Computed values

Calculations on Al5Rh in No. 123 with DFT-PBEsol yield a DOS within ~0.2 eV of E_F of 0.357 states/eV per atom, an isotropically averaged Drude plasma energy of 7.165 eV, a c-axis unscreened plasma energy of 6.316 eV, a direction-averaged ρλ of 9.363 10⁻¹⁶ Ω m², a product of resistivity and electron mean free path in the ab plane of 8.571 10⁻¹⁶ Ω m² and a product of resistivity and electron mean free path along the c direction of 11.48 10⁻¹⁶ Ω m².
Calculations on Zr3SSeTe4 in No. 156 (under biaxial strain of +2% in the (0001) plane) with rVV10 yield a softest optical mode frequency at q = 0 (negative if unstable) of 18.73 cm^-1.
With DFT-r2SCAN, we obtain for Ni3CuLa6 in No. 38 (remark: doubtful: the cell and its end members may not have kept one structure) an enthalpy of mixing ΔH_mix from the I4/mmm end members La3Cu2 and La3Ni2 of 3.419 meV per atom.
With optB88-vdW, we obtain for RhAgRb2H6 in No. 164 an average volume per atom of 16.3 A^3/atom.
Calculations on HfTaPdSb3 in I212121 with vdW-DF2 yield a formation enthalpy of -0.09 eV per atom.
With PET-MAD-S 1.6 (machine-learned potential), we obtain for Zn2Rb2H4ClF in No. 139 an average volume per atom of 15.3 A^3/atom.
Calculations on CdK2RbCsAs2 in No. 160 with DFT-PBEsol yield an average volume per atom of 40.9 A^3/atom.
Calculations on Sn2Cs2PSb in No. 156 with MACE-MPA-0 (machine-learned potential) yield a formation enthalpy of -0.32 eV per atom.
With PBEsol on HSE06 bands+SOC, we obtain for YAlN2 in P3m1 (-3% uniaxial strain along [1-100]) a μ_n (directional avg., T = 300 K) of 367.1 cm² V⁻¹ s⁻¹, an electron mobility parallel to the applied stress at 300 K of 386.8 cm² V⁻¹ s⁻¹, an average electron mobility perpendicular to the stress at 300 K of 357.2 cm² V⁻¹ s⁻¹, a directionally averaged hole mobility at 300 K of 17.19 cm² V⁻¹ s⁻¹, a hole mobility along the stress direction at 300 K of 20.75 cm² V⁻¹ s⁻¹ and a mean transverse hole mobility μ_h (⊥ loading axis, T = 300 K) of 15.41 cm² V⁻¹ s⁻¹.
Calculations on Cs3SO4Br in No. 215 with DFT (LDA) yield a softest optical mode frequency at q = 0 (negative if unstable) of -43.91 cm^-1.
With DFT-HSE06, we obtain for Ca2Pd2CoNiP4 in C222 an average volume per atom of 15.7 A^3/atom.
Calculations on RhPt3 in No. 221 with vdW-DF-C09 (remark: without LO-TO splitting) yield a highest Γ-point phonon frequency of 215 cm^-1.
With DFT-HSE06, we obtain for Pd2CuAl in P4/mmm (remark: doubtful: it includes the strain energy of another functional's geometry) a formation enthalpy of -0.76 eV per atom.
Calculations on K3TeF in Pm-3m with DFT-PBEsol yield a direction-averaged optical dielectric constant of 3.705, an orientationally averaged refractive index in the long-wavelength limit of 1.925 and a double refraction (n_e − n_o) of 0.000.
With DFT (LDA), we obtain for Mg2Ge2PBi3 in No. 5 (sheared by +6.75% between the [001] and [010] axes) (remark: doubtful: the gap is so narrow that the bands may be crossed or inverted) a calculated E_g^dir of 0.050 eV.
With DFT-r2SCAN, we obtain for bismuth in No. 139 (remark: doubtful: it relaxed to a cell whose proportions differ from the given one's by over 8%) a DOS within ~0.2 eV of E_F of 0.652 states/eV per atom and a mean Fermi velocity ⟨v_F⟩ of 13.59 10⁵ m/s.
With vdW-DF-C09, we obtain for Pt2Cu3 in R-3m (-1.2% biaxial strain in the (0001) plane) an average volume per atom of 13.0 A^3/atom.
With r²SCAN+D3(BJ)-ATM, we obtain for Sn3SiGe in No. 160 an average volume per atom of 29.1 A^3/atom.
With GFN1-xTB (tight binding), we obtain for Ge2Si2C in R3m (+2.4% biaxial strain in the (0001) plane) an average volume per atom of 18.7 A^3/atom.
With DFT-r2SCAN, we obtain for CuIrBa2 in No. 160 (under 2 GPa) (remark: without LO-TO splitting) a highest Γ-point phonon frequency of 202 cm^-1.
With DFT-r2SCAN, we obtain for Co4Si in No. 87 (-0.5% [001] uniaxial strain) an average volume per atom of 10.8 A^3/atom.
Calculations on c-hafnium(IV) nitride (+1.5% [110] uniaxial strain) with HISS (remark: without LO-TO splitting) yield a highest Γ-point phonon frequency of 734 cm^-1.
Calculations on Sr2CN2ClBr in No. 8 with MACE-MPA-0 (machine-learned potential) yield a formation enthalpy of -1.62 eV per atom.
With HLE17, we obtain for MgSb2 in No. 33 (remark: doubtful) an electron effective mass m* of 0.57 mₑ.
With DFT-r2SCAN, we obtain for sodium tantalate in No. 65 a formation enthalpy of -2.80 eV per atom. In experiments on NaTaO3 (orthorhombic perovskite, Pnma), the formation enthalpy is -1378 kJ/mol (powder, 298 K, oxide melt solution calorimetry with thermochemical cycle).
With PET-OMAD-S (machine-learned potential), we obtain for Ti3Cu2 in I4/mmm an elastic modulus C44 of 83.52 GPa, a Poisson's ratio (Hill) of 0.319, a longitudinal wave speed c_L in a polycrystal of 5.504 km/s, an isotropic aggregate V_S of 2.840 km/s and a Debye temperature (elastic) of 389.3 K. Measurements on Cu0.4Ti0.6 (alloy, amorphous) find a Debye temperature of 306 K (calorimetric, melt-spun ribbon, from low-temperature T^3 term, pulse calorimetry).
With vdW-DF3-opt1, we obtain for In2ScYN4 in No. 99 (under biaxial strain of +1% in the (001) plane) a calculated band gap of 0.52 eV.
Calculations on SnPtS2TeSe in C2/m (-1.2% uniaxial strain along [010]) with rVV10 yield a calculated E_g^dir of 0.263 eV.
Calculations on BiBaSe3 in No. 12 with PET-OMat-S (machine-learned potential) (remark: without LO-TO splitting) yield a highest Γ-point phonon frequency of 220 cm^-1.
With HSEsol, we obtain for A15-type V3Ge (sheared by +3.6% between the [001] and [110] axes) a DOS within ~0.2 eV of E_F of 0.868 states/eV per atom, a strain-induced change in total energy of 0.658 meV per atom and a shear stress τ of 1.812 GPa.
Calculations on RhTaZr2 in No. 123 with LAK yield a calculated band gap of 0.00 eV.
Calculations on GaAl5As6 in P3m1 with DFT-r2SCAN yield an average volume per atom of 22.9 A^3/atom.